DFT results

When NiFe intermetallic [Pm-3m, No. 221] is calculated with DFT-LDA, the magnetic moment per atom is 1.71 μB/atom. Experiment gives Fe0.5Ni0.5 (alloy, Fm-3m) a saturation moment per atom of 1.65 μB (magnetisation). We ran r²SCAN on CsCrCl3 [P63/mmc] and found that its magnetic moment per atom is 0.80 μB/atom. We ran WC on Ba2RuSnO6 [Fm-3m] and found that its magnetic moment per atom is 0.21 μB/atom. When TiBO3 [R-3c] (on the lattice of LuBO3) is calculated with AM05, the magnetic moment per atom is 0.20 μB/atom. When the manganese ruthenium platinum carbide Mn6RuPtC2 [P4/mmm, No. 123] is calculated with GGA-PBE (remark: doubtful), the magnetic moment per atom is 0.78 μB/atom. When FePt2Ni5 intermetallic [P4/mmm, No. 123] (biaxially strained by +1.5% in the (001) plane, cell otherwise fixed) is calculated with DFT-LDA, the magnetic moment per atom is 0.81 μB/atom. When the indium gallium copper oxide InGaCuO4 [R3m, No. 160] is calculated with GGA-PBEsol, the magnetic moment per atom is 0.14 μB/atom. When MnZn4Se5 [R3m] is calculated with GGA-PBE, the magnetic moment per atom is 0.50 μB/atom. We ran GGA-PBEsol on FeCoPt6 intermetallic [P4mm, No. 99] and found that its magnetic moment per atom is 0.00 μB/atom. We ran PBE+U on Li2Mn3TeO8 [P63mc] and found that its magnetic moment per atom is 0.93 μB/atom. We ran DFT-LDA on MnAu2 intermetallic [I4/mmm, No. 139] (10 GPa) and found that its magnetic moment per atom is 1.30 μB/atom. In experiments on MnAu2 (I4/mmm) at ambient pressure, the saturation moment per atom is 1.16 μB (in a saturating field, field-induced ferromagnetic state, above 20 kOe). We ran GGA-PBE on Zr5CoSb3 [P63/mcm] and found that its magnetic moment per atom is 0.00 μB/atom. When the lithium nickel titanium sulfide Li2NiTiS4 [P2/m, No. 10] is calculated with rSCAN, the magnetic moment per atom is 0.25 μB/atom. When the potassium lithium manganese sulfide KLiMnS2 [I-4m2, No. 119] is calculated with PW91 (remark: not the ground state), the magnetic moment per atom is 1.00 μB/atom. When the vanadium nickel silicide VNiSi [F-43m, No. 216] (+3.38% shear, axes [001] and [110]) is calculated with WC, the magnetic moment per atom is 0.29 μB/atom. We ran GGA-PBE on Mn2PCl [Cm, No. 8] ((001)-plane biaxial strain: +2.4%) and found that its magnetic moment per atom is 0.00 μB/atom. We ran GGA-PBEsol on LaFeNi4 intermetallic [P-6m2, No. 187] ((0001)-plane biaxial strain: +2.25%) and found that its magnetic moment per atom is 0.65 μB/atom. When the cobalt titanium fluoride CoTiF6 [Fm-3m, No. 225] ((001)-plane biaxial strain: -4.5%) is calculated with GGA-PBEsol (remark: not the ground state), the magnetic moment per atom is 0.38 μB/atom. We ran GGA-PBE on Ta3CrFe3Ni9 intermetallic [P-6m2, No. 187] and found that its magnetic moment per atom is 0.02 μB/atom. We ran r²SCAN on Fe2CuNi5 [Pmmm] (+1% biaxial strain in the (001) plane, other dimensions held) and found that its magnetic moment per atom is 1.23 μB/atom. When the lanthanum manganese tin oxide La2MnSnO6 [C2/m, No. 12] (uniaxial strain ε = +1% along [100]) is calculated with GGA-PBEsol, the magnetic moment per atom is 0.50 μB/atom. When B2 MnPt [Pm-3m, No. 221] (10 GPa) is calculated with GGA-PBE, the magnetic moment per atom is 2.17 μB/atom. We ran r²SCAN on MnSr2P2O8 [C2/m, No. 12] and found that its magnetic moment per atom is 0.00 μB/atom. We ran GGA-PBE on an isolated sheet of zirconium vanadium sulfide Zr3VS8 and found that its magnetic moment per atom is 0.08 μB/atom.